InPtRuSb in Cm, no. 8, (001) biaxial strain, ε<sub>∥</sub> = +2.4%, ε<sub>⊥</sub> = 0
functional: DFT-r2SCAN
calculated E<sub>gap</sub>: 0.00 eV

Mg4ZrTiO8 in C2/m, +3% uniaxial strain along [001]
functional: WC
calculated E<sub>gap</sub>: 2.99 eV

Cd<sub>2</sub>MgSeTe<sub>2</sub> in P3m1, no. 156
functional: BLYP
calculated E<sub>gap</sub>: 0.63 eV

NiIrGeSi in Pmn2<sub>1</sub>, no. 31
functional: DFT-PBE
calculated E<sub>gap</sub>: 0.00 eV

AlTlH<sub>4</sub> in I4/mcm, no. 140, +3% (001) biaxial strain
functional: DFT-PBE
calculated E<sub>gap</sub>: 0.25 eV

MoV<sub>2</sub>WO<sub>10</sub> in P-4, no. 81
functional: DFT-HSE06
calculated E<sub>gap</sub>: 2.65 eV

Sn<sub>3</sub>WO<sub>8</sub> in Pmmm, no. 47, -0.5% (100) biaxial strain
functional: DFT-PBEsol
calculated E<sub>gap</sub>: 0.00 eV

Zr<sub>2</sub>HfN<sub>3</sub> in P-6m2, no. 187, +1% (0001) biaxial strain
functional: AM05
calculated E<sub>gap</sub>: 0.00 eV

InAgCu<sub>2</sub> in F-43m, no. 216, at the lattice parameters of Li<sub>2</sub>AgIn
functional: DFT-PBEsol
calculated E<sub>gap</sub>: 0.00 eV

cubic TaAgO<sub>3</sub>
functional: HSE06@PBE
calculated E<sub>gap</sub>: 3.31 eV

B1 BeO
functional: GW (G0W0 from PBE)
calculated E<sub>gap</sub>: 10.85 eV
expt.: BeO (wurtzite, P63mc): band gap = 10.5 eV (approximate value)

AlGa<sub>3</sub>P<sub>2</sub>As<sub>2</sub> in Pm, no. 6, -0.8% (001) biaxial strain
functional: DFT-PBE
calculated E<sub>gap</sub>: 1.13 eV

ZnCu<sub>2</sub>O<sub>4</sub> in I4<sub>1</sub>/a, no. 88
functional: WC
calculated E<sub>gap</sub>: 0.00 eV

HgCdSeTe in P3m1, no. 156, under uniaxial strain of -0.5% in the [0001] direction
functional: DFT-HSE06
calculated E<sub>gap</sub>: 0.26 eV

rock-salt VO in Fm-3m, -3% biaxial strain in the (110) plane
functional: DFT-PBEsol
calculated E<sub>gap</sub>: 0.00 eV

LaLiH2F2 in R3m
functional: optB88-vdW
calculated E<sub>gap</sub>: 2.55 eV

GeSi<sub>4</sub>C<sub>5</sub> in I-4m2, no. 119, at the lattice parameters of PbSi<sub>4</sub>C<sub>5</sub>
functional: r2SCAN0
calculated E<sub>gap</sub>: 3.14 eV

rutile TiO2 in P42/mnm, -1% biaxial strain in the (001) plane
functional: GW (G0W0 from PBE)
calculated E<sub>gap</sub>: 3.17 eV
expt.: unstrained TiO2 (rutile, P42/mnm): band gap = 3.0 eV (direct)

Sc<sub>2</sub>Ca<sub>2</sub>CAs<sub>2</sub> in P-6m2, no. 187, under uniaxial strain of +3.6% in the [0001] direction
functional: DFT-r2SCAN
calculated E<sub>gap</sub>: 0.00 eV

GeSi3C3Sn in Cm, +3% uniaxial strain along [100]
functional: DFT-PBEsol
calculated E<sub>gap</sub>: 0.15 eV

SnSi<sub>11</sub> in P3m1, no. 156, -1.5% (0001) biaxial strain
functional: DFT-PBEsol
calculated E<sub>gap</sub>: 0.00 eV

GaScMgO<sub>4</sub> in R3m, no. 160
functional: DFT-HSE06
calculated E<sub>gap</sub>: 4.97 eV

γ-CuI in F-43m
functional: PBEsol+D3(BJ)
calculated E<sub>gap</sub>: 1.67 eV
expt.: band gap = 3.1 eV (γ, direct)

SrH4O3 in Pmc21, +1.6% biaxial strain in the (100) plane, other dimensions held
functional: HSE06@PBE
calculated E<sub>gap</sub>: 6.18 eV

PbCl2-type ThS2 in Pnma
functional: DFT-HSE06
calculated E<sub>gap</sub>: 1.86 eV

normal spinel Ga<sub>2</sub>MgO<sub>4</sub>, -1% (001) biaxial strain
functional: HSE06@PBE
calculated E<sub>gap</sub>: 4.73 eV

ZnGeN<sub>2</sub> in R3m, no. 160, +0.8% (0001) biaxial strain
functional: PBEsol0
calculated E<sub>gap</sub>: 1.07 eV
expt.: unstrained ZnGeN2 (Pna21): band gap = 3.2 eV (powder, diffuse reflectance at room temperature)

NiRb<sub>2</sub>Te<sub>2</sub> in Immm, no. 71
functional: HSEsol
calculated E<sub>gap</sub>: 1.30 eV

Rb2AgI3 in P-3m1
functional: DFT-r2SCAN
calculated E<sub>gap</sub>: 2.94 eV

cubic perovskite TiSrO<sub>3</sub>, Pmmm initial structure
functional: GW (G0W0 from LDA)
calculated E<sub>gap</sub>: 3.38 eV
expt.: band gap = 3.2 eV (298 K)

cubic CdF<sub>2</sub>, -1.2% (001) biaxial strain
functional: HSE06@PBE
calculated E<sub>gap</sub>: 5.16 eV
expt.: unstrained CdF2 (Fm-3m): band gap = 8.0 eV (approximate)

AlGa<sub>2</sub>N<sub>3</sub> in Cm, no. 8
functional: DFT-PBE
calculated E<sub>gap</sub>: 2.42 eV
expt.: AlGa2N3 (alloy, P63mc): band gap = 4.09 eV (film, photoluminescence peak)